DFT results

wurtzite-derived Zn2PN3
functional: DD-r²SCANH with spin-orbit coupling
calculated bandgap energy: 4.76 eV
expt.: band gap = 3.7 eV (powder, diffuse reflectance)

ZrMn4Si2 (space group P42/mnm, no. 136)
functional: r2SCAN
calculated bandgap energy: 0.00 eV

chalcopyrite CuAlS2 (space group I-42d)
functional: r2SCAN
calculated bandgap energy: 2.28 eV
expt.: band gap = 3.5 eV (optical absorption and thermoreflectance)

chalcopyrite AgGaS2 (space group I-42d)
functional: HSE06
calculated bandgap energy: 2.25 eV
expt.: band gap = 2.56 eV

CuIn2Te3I (space group Cm, no. 8)
functional: HSE06
calculated bandgap energy: 1.33 eV

Ca2BiBr (space group R-3m, no. 166)
functional: HSE06
calculated bandgap energy: 1.08 eV

Ba2PI (space group R-3m, no. 166)
functional: HSE06
calculated bandgap energy: 1.91 eV

chalcopyrite CuGaS2
functional: HSE06
calculated bandgap energy: 2.15 eV
expt.: band gap = 2.46 eV (single crystal, 110 K, direct, A transition, E parallel c, stoichiometric yellow crystal, reflection)

Sr2PI (space group R-3m, no. 166)
functional: HSE06
calculated bandgap energy: 2.26 eV

NaBiSe2 (space group R-3m)
functional: DD-r²SCANH with spin-orbit coupling
calculated bandgap energy: 1.27 eV